{"formula": "AgLi₂InF₆", "sg": "R3", "case": "lattice parameters set to NaLi₂InF₆ values", "xc": "DFT (r2SCAN)", "average nearest-neighbor distance [Å]": 1.976, "average nearest-neighbor distance at the 6-coordinate Ag site [Å]": 2.445}
{"formula": "Pd2Pb", "sg": "P63/mmc", "xc": "PET-OMat-S (machine-learned potential)", "C44 [GPa]": 6.48, "polycrystalline Poisson's ratio ν (Hill average)": 0.443, "longitudinal sound velocity v_l (polycrystalline) [km s⁻¹]": 3.213, "polycrystalline shear wave velocity [km s⁻¹]": 1.031, "elastic Debye temperature θ_D [K]": 131.9}
{"formula": "NiIrPt₄Al₈", "sg": "P2/m", "xc": "optPBE-vdW", "calculated E_gap [eV]": 0.00}
{"formula": "IrRhIn₄", "sg": "P4/mmm", "xc": "DFT (r2SCAN)", "ΔH_f [eV atom⁻¹]": -0.34}
{"formula": "CrAl", "sg": "Pm-3m", "xc": "DFT (PBEsol)", "remark": "not the ground state", "density of electronic states g(E) within roughly 0.2 eV on either side of the Fermi level [states/eV per atom]": 0.530, "Fermi-surface average of v_F [10⁵ m/s]": 3.778, "degree of spin polarisation around E_F [%]": -23.10, "VRH shear modulus G [GPa]": 97.62, "isotropic Young's modulus in the Voigt–Reuss–Hill (VRH) scheme [GPa]": 237.5, "C11 [GPa]": 221.4}
{"formula": "Sn₄Hg₂S₃Te₃", "sg": "Pm", "xc": "DFT (PBEsol)", "hole eff. mass (directional harmonic avg.) [mₑ]": 0.350}
{"formula": "Ge₃SeTe₂", "sg": "Pmmn", "case": "uniaxial strain ε = -2.4% along [100]", "xc": "DFT (r2SCAN)", "elastic strain energy [meV/atom]": 4.203, "uniaxial stress (tension positive) [GPa]": -2.076}
{"formula": "Mo₃Ga₂", "sg": "P4/mbm", "case": "lattice parameters set to Mo₃Al₂ values", "xc": "DFT (r2SCAN)", "reflectance (589 nm) [%]": 46.18, "real refractive index (589 nm)": 3.506, "optical constant k at λ = 589 nm": 2.398, "real refractive index (193 nm)": 1.431, "optical constant k at λ = 193 nm": 1.783}
{"formula": "A15 Nb₃Ir", "xc": "PET-OMAD-S (machine-learned potential)", "average volume per atom [Å3/atom]": 16.7, "lab value": "volume = 16.92 Å³/atom (diffraction)"}
{"formula": "monoclinic ZrO₂", "case": "+3% shear deformation between [010] and [100]", "xc": "LAK", "remark": "doubtful: the k-points may have missed a band edge, or a crossing of bands", "m_e* [mₑ]": 2.08}
{"formula": "CuGa4MnSe8", "sg": "R3m", "xc": "mBEEF", "magnetic moment [μB/atom]": 0.28}
{"formula": "LiLu₂NbO₆", "sg": "P2₁/c", "xc": "hybrid DFT (HSE06)", "remark": "doubtful", "hole eff. mass (directional harmonic avg.) [mₑ]": 3.125}
{"formula": "YLu₅Ru₄Ni₂", "sg": "I4/mmm", "xc": "HSEsol", "calculated E_gap [eV]": 0.00}
{"formula": "WOCl₄", "sg": "I4", "xc": "DD-RSH-CAM", "calculated E_gap [eV]": 3.63}
{"formula": "GdSc2ZnN", "sg": "P4/mmm", "case": "at 7.5 GPa", "xc": "hybrid DFT (HSE06)", "average volume per atom [Å3/atom]": 17.7}
{"formula": "Ta₇Ir", "sg": "Im3̄m", "xc": "PET-OMat-S (machine-learned potential)", "longitudinal sound velocity v_l (polycrystalline) [km s⁻¹]": 4.148, "polycrystalline shear wave velocity [km s⁻¹]": 1.899, "elastic Debye temperature θ_D [K]": 245.1}
{"formula": "Se", "sg": "R-3m", "xc": "r2SCAN+D3(BJ)", "average volume per atom [Å3/atom]": 25.7, "lab value": "Se (P21/c): volume = 29.25 Å³/atom (150 K, diffraction)"}
{"formula": "SrPb2Te3", "sg": "P-3m1", "xc": "DFT (PBEsol)", "m_e* [mₑ]": 0.16}
{"formula": "TiAlMo₅", "sg": "Fmm2", "case": "under 1.5 GPa", "xc": "DFT (LDA)", "density of electronic states g(E) within roughly 0.2 eV on either side of the Fermi level [states/eV per atom]": 0.709}
{"formula": "Ba₂Pd₄AuSb₃", "sg": "P4̄m2", "xc": "AM05", "density of electronic states g(E) within roughly 0.2 eV on either side of the Fermi level [states/eV per atom]": 0.485}
{"formula": "2H-TaS₂", "sg": "P6₃/mmc", "xc": "optB88-vdW", "ΔH_f [eV atom⁻¹]": -1.33, "lab value": "formation enthalpy = -354 kJ/mol (powder, Kubaschewski's thermochemical tables)"}
{"formula": "NiPd7B4", "sg": "Cm", "xc": "hybrid DFT (HSE06)", "density of electronic states g(E) within roughly 0.4 eV on either side of the Fermi level [states/eV per atom]": 0.211}
{"formula": "ZrRhCuIn", "sg": "F-43m", "xc": "RPA@r2SCAN", "ΔH_f [eV atom⁻¹]": -0.50}
{"formula": "C₇H₇NO₃Se", "sg": "P1̄", "xc": "r2SCAN+D3(BJ)", "average volume per atom [Å3/atom]": 10.0}
{"formula": "TaW₃Se₅Te₃", "sg": "P3m1", "xc": "hybrid DFT (HSE06)", "density of electronic states g(E) within roughly 0.4 eV on either side of the Fermi level [states/eV per atom]": 0.395}
{"formula": "Sc₃Au₂Cu", "sg": "P3̄m1", "xc": "DFT (r2SCAN)", "ΔH_f [eV atom⁻¹]": -0.69}
{"formula": "MnRu₂Li", "sg": "R3̄m", "case": "under 9 GPa", "xc": "PET-OMat-S (machine-learned potential)", "average volume per atom [Å3/atom]": 11.7}
{"formula": "Co₄ZnSi₃", "sg": "R3", "case": "-1.6% (0001) biaxial strain", "xc": "DFT (r2SCAN)", "calculated E_gap [eV]": 0.00}
{"formula": "LuAuSi", "sg": "P6̄m2", "xc": "DFT (PBEsol)", "density of electronic states g(E) within roughly 0.2 eV on either side of the Fermi level [states/eV per atom]": 0.227}
{"formula": "Al₃Te₂Se₂", "sg": "C2/m", "case": "+1.5% (100) biaxial strain", "xc": "DFT (r2SCAN)", "density of electronic states g(E) within roughly 0.2 eV on either side of the Fermi level [states/eV per atom]": 0.221, "elastic strain energy [meV/atom]": 3.541, "half-trace of the in-plane stress tensor (compression negative) [GPa]": 1.534}
{"formula": "gamma-Ti₃O₅", "case": "uniaxial strain ε = -3.6% along [100]", "xc": "r2SCAN-L", "calculated E_gap [eV]": 0.00, "lab value": "unstrained Ti3O5 (C2/m): band gap = 0.14 eV"}
{"formula": "KMg₄PAs₂", "sg": "P4/mmm", "case": "under 3 GPa", "xc": "hybrid DFT (HSE06)", "average volume per atom [Å3/atom]": 22.7}